Formula & Space group & Functional & Remark & Crystal density [g/cm3] & Mean nearest-neighbour (NN) spacing [angstrom] & Length of lattice vector a [angstrom] & Unit cell dimension c [angstrom] & ⟨d⟩ from the Sb site to its 4 NNs [angstrom] & experimental value \\
\hline
SrMn2Sb2 & #164 & DFT-PBEsol & not the ground state & 5.890 & 2.740 & 4.263 & 7.898 & 2.634 & a = 4.58, c = 7.73 Å (single crystal, 120 K, single-crystal XRD) \\